First-principles data

At the DFT-PBE level, Fe5B2Si (I4/mcm) (-1.6% biaxial strain in the (001) plane) shows a magnetic moment of 1.05 μB/atom. In the lab, unstrained Fe5B2Si (tetragonal Cr5B3-type, I4/mcm) shows a saturation moment per atom of 1.169 μB (powder, 10 K, M(H) magnetisation).
At the DFT-r2SCAN level, VTiO3 (R-3) (remark: not the ground state) shows a magnetic moment of 0.60 μB/atom.
At the RPBE level, D03 GaFe3 (Fm-3m) (using the Fe3Al cell parameters) shows a magnetic moment of 1.63 μB/atom.
According to DFT-PBEsol, BaFe2TiO6 (R3) (+2% uniaxial strain along [0001], other dimensions held) has a magnetic moment of 0.00 μB/atom.
According to DFT-PBE, Ni3Co3Fe2 (P4mm) has a magnetic moment of 1.47 μB/atom.
According to DFT-PBE, VTiO4 (I-4m2) has a magnetic moment of 0.17 μB/atom.
According to optB86b-vdW+U, Cr2ZnO4 (Fd-3m) (+1.2% isotropic strain within the (001) plane) (remark: not the ground state) has a magnetic moment of 0.86 μB/atom.
At the DFT-PBE level, WTaCo6 (P-6m2) shows a magnetic moment of 0.19 μB/atom.
According to DFT-r2SCAN, Tl2V3Sc3C2 (P-4m2) has a magnetic moment of 0.56 μB/atom.
At the PBE+U level, BaB2CrO6 (R-3) shows a magnetic moment of 0.20 μB/atom.
At the DFT-PBEsol level, lacunar spinel AlMo4S8 (F-43m) shows a magnetic moment of 0.04 μB/atom.
At the DFT-PBEsol level, CoNa2GeO4 (Pmn21) (opposite spins on successive (001) layers) shows a magnetic moment of 0.00 μB/atom.
According to DFT-PBE, Ir5Mn3C2 (Amm2) has a magnetic moment of 0.85 μB/atom.
At the DFT-PBEsol level, SnFeCu2S4 (I-42m) shows a magnetic moment of 0.49 μB/atom.
According to PBE+U, BiMn3Na2O8 (R-3m) has a magnetic moment of 0.00 μB/atom.
At the DFT (LDA) level, Cu2MnZr (P4mm) shows a magnetic moment of 0.76 μB/atom.